First-principles data

orthorhombic SiAs [No. 58], at 8 GPa / HSEsol / calculated band gap: 0.00 eV [measured: SiAs (C2/m) at ambient pressure: band gap = 1.45 eV (powder, diffuse reflectance)]
hexagonal ZrTe [No. 186] / r²SCAN / energy relative to the P-6m2 structure: 581.1 meV/atom
tetragonal Cd₄Sb₂Se [No. 139] / PBEsol+D3(BJ) / formation energy: 0.25 eV/atom
Ga4Al3Sb4As3 [R3m] / GGA-PBEsol / formation energy: -0.20 eV/atom
RbMgCrCl6 [P312], spins ferromagnetic / GGA-PBEsol / magnetic moment: 0.33 μB/atom
orthorhombic Ir₂Co₃PtAl₂ [No. 47], +1% biaxial strain in the (001) plane, other dimensions held / GGA-PBEsol / density of states within about 0.2 eV of the Fermi level: 1.194 states/eV per atom / spin polarisation near the Fermi level: -36.08 % / largest spin moment on one atom: 1.624 μB / energy relative to the unstrained cell: 3.839 meV/atom / mean in-plane stress, positive in tension: 4.670 GPa
orthorhombic ZnGeN₂ / WC / calculated smallest direct gap: 1.852 eV [measured: band gap = 3.2 eV (powder, diffuse reflectance at room temperature)]
Ti2WAl2 [C2/m], at 15 GPa / vdW-DF / calculated band gap: 0.00 eV
trigonal Ti₆O [No. 162], -3.6% biaxial strain in the (11-20) plane, other dimensions held / GFN1-xTB (tight binding) / energy relative to the unstrained cell: 44.64 meV/atom / mean in-plane stress, positive in tension: -15.23 GPa
monoclinic In₄BAs₃Sb₂ [No. 8] / HSE / calculated smallest direct gap: 0.212 eV
Cr2Pt9Cu [I4/mmm], I4/mmm order with 67% unlike pairs / vdW-DF2 (remark: doubtful: it includes the strain energy of another functional's geometry) / energy relative to the P4/mmm order: 2.546 meV/atom
trigonal Zr₃PtS₆Se₂ [No. 156] / HSE06+D3(BJ) / calculated band gap: 1.03 eV
tetragonal Cd₂SiTe₄ [No. 121] / AM05 / formation energy: -0.20 eV/atom
orthorhombic PtCuF₄ [No. 71], +3% uniaxial strain along [100] / PBEsol+DMFT / calculated band gap: 0.00 eV
tetragonal WAu₄ [No. 87], +1% uniaxial strain along [100] / GGA-PBEsol / calculated band gap: 0.00 eV
orthorhombic NbAu₅ [No. 65], +1% biaxial strain in the (001) plane / HSE / calculated band gap: 0.00 eV
orthorhombic Co₂PtNi [No. 51] / rMS-RPBEl / magnetic moment: 1.19 μB/atom
tetragonal LaRuCrSi₂ [No. 119] / PET-OMat-S (machine-learned potential) / lowest optical phonon at the zone centre (negative if imaginary): 133.9 cm⁻¹
monoclinic Mg₂SbN₃ [No. 15] / r²SCAN / hole mass (harmonic mean over directions): 0.625 m_e
M-type LuTaO₄ [No. 15], -1% biaxial strain in the (001) plane / GGA-PBEsol / volume: 11.6 Å³/atom [measured: unstrained LuTaO4 (P2/c): volume = 11.92 Å³/atom (diffraction)]
trigonal Pb₄GeSi₇ [No. 156] / PET-OMat-S (machine-learned potential) / lowest optical phonon at the zone centre (negative if imaginary): 11.62 cm⁻¹
orthorhombic La₄CoBiSb [No. 38] / SOGGA11 / density of states within about 0.2 eV of the Fermi level: 0.705 states/eV per atom
tetragonal BaNb₅O₈ [No. 83] / PET-MAD-S 1.6 (machine-learned potential) / volume: 13.0 Å³/atom
rhombohedral V₂Mn₃CoSi₂ [No. 160] / GGA-PBEsol / elastic constant C44: 146.5 GPa / Poisson's ratio (Hill average): 0.270 / longitudinal speed of sound in a polycrystal: 7.993 km/s / transverse speed of sound in a polycrystal: 4.488 km/s / elastic Debye temperature: 671.5 K
cubic PdSe₂ [No. 205], +1% uniaxial strain along [010] / MACE-MPA-0 (machine-learned potential) / volume: 20.5 Å³/atom [measured: unstrained PdSe2 (Pbca): volume = 21.20 Å³/atom (diffraction)]
orthorhombic Al₅N₃O₃ [No. 25] / HLE16 (remark: doubtful) / hole mass (harmonic mean over directions): 3.302 m_e
tetragonal Cd₃Mg₂S₃Te₂ [No. 119] / r²SCAN / volume: 28.1 Å³/atom
cubic Rb₂SiH₆ [No. 225], -3% biaxial strain in the (111) plane, other dimensions held / PET-OMAD-S (machine-learned potential) / energy relative to the unstrained cell: 3.631 meV/atom / mean in-plane stress, positive in tension: -1.470 GPa
monoclinic Ti₄Mo₃ [No. 12] / GGA-PBEsol / volume: 15.6 Å³/atom
Ho2CN2O2 [P-3m1], at 5 GPa / GGA-PBEsol (remark: doubtful) / hole mass (harmonic mean over directions): 7.863 m_e
Zr3Rh2Pt [P4/mmm] / PET-OMAD-S (machine-learned potential) (remark: without LO-TO splitting) / highest zone-center phonon: 194 cm-1
hexagonal MgAuP [No. 194] / revTPSS (remark: doubtful: it includes the strain energy of another functional's geometry) / formation energy: -0.25 eV/atom